Simulation summary

Calculations on YSc4InN6 (Cm) (+2.4% shear strain between [010] and [001]) with HSE06 yield a theoretical VBM–CBM gap of 1.7 eV. Calculations on L12 MnPt3 (Pm-3m) with r2SCAN yield a lowest ω_opt(Γ) (< 0 if imaginary) of 118.9 1/cm. With SevenNet-0 (machine-learned potential), we obtain for TaSiC₂ (P6₃mc) a G_VRH of 71.06 GPa, an aggregate Young's modulus Y (VRH) of 190.4 GPa, a C11 of 306.1 GPa, a C12 of 137.6 GPa, a C13 of 143.8 GPa and a C33 of 320.9 GPa. Calculations on SrTaNb₂C₆ (Cm) with PBE yield a lattice parameter a of 6.915 Å, a lattice parameter b of 11.53 Å, a c of 3.357 Å, a mass density of 6.881 g/cm3, a mean nearest-neighbour (NN) spacing of 1.731 Å and a lattice parameter β (conventional cell) of 108.3 deg. Calculations on Ta₂Nb₃As₅ (C2/m) (external pressure of 9 GPa) with WC yield a mean density of states in a window of roughly ±0.2 eV centred on E_F of 0.573 states/eV per atom. With r2SCAN, we obtain for Ge₂SeTe (P4/mmm) (external pressure of 0.5 GPa) a cell volume per atom of 24 Å³/atom. Calculations on strontium hafnate (Imma) with PBEsol yield a lowest ω_opt(Γ) (< 0 if imaginary) of 72.39 1/cm, a relative permittivity ε_r (electronic contribution, averaged over directions) of 4.435 and a directionally averaged long-wavelength refractive index of 2.106. Calculations on orthorhombic platinum silicide (+1.6% axial strain along [001] at fixed cross-section) with PBE yield a mean nearest-neighbour (NN) spacing of 2.442 Å, a shortest Si nearest-neighbour distance of 2.442 Å and a longest center-to-vertex distance in the Si coordination polyhedron of 2.900 Å. Measurements on CsCl (Pm-3m) find a static permittivity of 7.2 (table mostly at 300 K). Calculations on α-CsCl (Pm-3m) with PBE+D3(BJ) yield an ε_s of 8. With PBE, we obtain for TiPdSi₂ (Pmc2₁) (under biaxial strain of -1% in the (010) plane) a cell volume per atom of 15 Å³/atom. Calculations on TaZrN (P4/nmm) with PBE yield a mean density of states in a window of roughly ±0.2 eV centred on E_F of 0.672 states/eV per atom. Calculations on CuAu-ordered AlGaN₂ (P4̄m2) with PBEsol (remark: without LO-TO splitting) yield a highest Γ-point phonon frequency of 687 1/cm. With PBE, we obtain for LaCu2 (P6/mmm) (at 3 GPa) a lowest ω_opt(Γ) (< 0 if imaginary) of 118.2 1/cm. With PET-OMat-S (machine-learned potential), we obtain for Ta3BiN4O4 (Cm) a cell volume per atom of 14 Å³/atom. When NiCu2Zn (P4/mmm) is measured, the volume is 12.01 Å³/atom (diffraction). Calculations on NiCu₂Zn (P4/mmm) with PBEsol yield a cell volume per atom of 11 Å³/atom. Calculations on In₂Hf₂O₇ (C2/m) (external pressure of 5 GPa) with PBE0@PBE yield a theoretical minimum direct energy gap of 4.904 eV.